{"compound": "FeNi4Zn3", "space_group": "P4/mmm", "method": "PBEsol+DMFT", "largest long-lived d-shell local moment in the paramagnetic state [μB]": 2.293, "max. instantaneous d moment [μB]": 2.613}
{"compound": "C2H6Zn", "space_group": "P21/c", "method": "r2SCAN+D4", "remark": "doubtful", "hole conductivity effective mass (directional harmonic mean) [m_0]": 2.538}
{"compound": "Na2BeSnP2", "space_group": "P3m1", "method": "DFT-PBEsol", "remark": "without LO-TO splitting", "highest Γ-point phonon frequency [cm^-1]": 600}
{"compound": "CuGaS2", "space_group": "F-43m", "method": "BEEF-vdW", "remark": "doubtful: it includes the strain energy of another functional's geometry", "energy relative to the P-4m2 ordering [meV atom⁻¹]": 91.76}
{"compound": "ordered Mg0.5Cd0.5Zn2Rh4Si", "space_group": "I4/mmm", "method": "DFT-PBEsol", "ΔH_f [eV/atom]": -0.56}
{"compound": "TlCdCrBr6", "space_group": "P312", "method": "DFT (LDA)", "total magnetic moment per atom [μB per atom]": 0.33}
{"compound": "ordered Ga2Se0.5Te2.5", "space_group": "Imm2", "method": "DFT-PBEsol", "ΔH_f [eV/atom]": -0.17}
{"compound": "K2NiPbO4", "space_group": "P2/m", "system": "AFM stacking of FM (100) layers", "method": "hybrid DFT (HSE06)", "calculated band gap [eV]": 2.42}
{"compound": "Hf7AlC2N2", "space_group": "Pmm2", "system": "4 GPa", "method": "DFT (r2SCAN)", "calculated band gap [eV]": 0.00}
{"compound": "Sc5HfAu4", "space_group": "P4/mmm", "method": "DFT-PBEsol", "calculated band gap [eV]": 0.00}
{"compound": "CuAl2O4", "space_group": "Fd-3m", "system": "3 GPa", "method": "DFT-PBEsol", "volume per atom [A^3/atom]": 9.3, "lab value": "CuAl2O4 (Fd-3m) at ambient pressure: volume 9.33 Å³/atom (diffraction)"}
{"compound": "Be2GeSiBi4", "space_group": "I-4", "method": "DFT-PBEsol", "ΔH_f [eV/atom]": 0.28}